## BeHg₃S₃Te in #160, -2.4% uniaxial deformation along [1-100], cell otherwise fixed
r2SCAN results
remark: without LO-TO splitting
highest zone-center phonon frequency: 526 cm⁻¹

## Al₂As₃B in #44, under biaxial strain of +1% in the (100) plane
TM results
energy relative to the unstrained cell: 2.560 meV/atom
mean in-plane stress, positive in tension: 2.108 GPa

## PdRuSi in #129
r2SCAN results
calculated band gap: 0.00 eV

## ordered Ba₀.₂₅Ca₀.₇₅S in #65
PET-OMAD-S+D3(BJ) (machine-learned potential) results
bulk modulus: 59 GPa

## wurtzite AlAs
RS-DDH results
calculated smallest direct gap: 2.433 eV
expt.: AlAs (zincblende, F-43m): smallest direct gap = 3.14 eV (300 K, transmission)

## Au₂CdSiTe₄ in #121
PBE0 results
volume: 30.7 Å³ per atom

## AgMo in #11
HSE06 results
calculated band gap: 0.00 eV

## Cd2Sn2P3Sb in C2
PET-OMat-S (machine-learned potential) results
bulk modulus: 48 GPa

## SrNiC in P42/mmc
vdW-DF-cx results
volume: 17.6 Å³ per atom

## B₂NP in #115, under biaxial strain of +1.5% in the (110) plane
PBEsol results
lowest optical phonon at the zone centre (negative if imaginary): 252.4 cm⁻¹

## AgAlSe₂ in #156, under uniaxial strain of -0.75% in the [1-100] direction
PBEsol+D3(BJ) results
energy relative to the unstrained cell: 0.328 meV/atom
uniaxial stress, positive in tension: -0.668 GPa

## BBaFO₃Zn in #174, under biaxial strain of +3% in the (11-20) plane
r2SCAN results
volume: 14.1 Å³ per atom
expt.: unstrained BBaFO3Zn (P-6): volume = 13.59 Å³/atom (diffraction)

## Mg3CdS4 in R-3m
PBEsol results
static dielectric constant: 18.0

## AgKO₄Zn₃ in #8
r2SCAN results
remark: doubtful
mean electronic relative permittivity: 4.650
long-wavelength refractive index (mean over directions): 2.156

## MgO₄Te in #82
HISS results
elastic constant C33: 19.47 GPa
elastic constant C44: 5.17 GPa
Poisson's ratio (Hill average): 0.216
longitudinal speed of sound in a polycrystal: 2.795 km/s
transverse speed of sound in a polycrystal: 1.682 km/s
elastic Debye temperature: 194.1 K

## Bi₄La₃Y in #65, +6.75% [100]/[001] shear strain
r2SCAN results
density of states within about 0.2 eV of the Fermi level: 0.091 states/eV per atom
energy relative to the unstrained cell: 27.98 meV/atom
shear stress: 3.757 GPa